Computed values

formula & symmetry & case & expt. & theory & result \\
\hline
Ti$_{2}$TaPb & No. 123 & - & - & DFT (LDA) & computed energy band gap 0.00 eV \\
CdPbN$_{2}$ & No. 122 & - & - & DFT-r2SCAN & computed energy band gap 0.00 eV \\
BaCu$_{2}$GeS$_{4}$ & No. 152 & +0.8% isotropic strain within the (0001) plane & unstrained BaCu2GeS4 (P3121): band gap 2.47 eV (powder) & revPBE0 & computed energy band gap 3.18 eV \\
Zn$_{5}$AuCu$_{2}$ & No. 139 & keeping the Pd$_{5}$AuCu$_{2}$ lattice & - & DFT-PBEsol & phonon-induced electrical resistivity in the c direction at room temperature 6.086 μΩ·cm \\
wurtzite AlAs & - & -2.4% axial strain in the [0001] direction & - & DFT-r2SCAN & strain energy per atom 6.274 meV/atom; uniaxial stress (tension positive) -3.654 GPa \\
MoWN & No. 59 & - & - & DFT-PBEsol & V/N 11.8 Å3/atom \\
AgAu$_{2}$Al & No. 194 & - & - & PET-OMat-S (machine-learned potential) & G$_{H}$ 21.94 GPa; aggregate Young's modulus Y (VRH) 61.49 GPa; elastic tensor component C$_{11}$ 133.7 GPa; elastic tensor component C$_{12}$ 109.4 GPa; elastic tensor component C$_{13}$ 78.83 GPa; elastic tensor component C$_{33}$ 137.8 GPa \\
TaHfWMo & No. 216 & keeping the TaNbWMo lattice & - & DFT-HSE06 & computed energy band gap 0.00 eV \\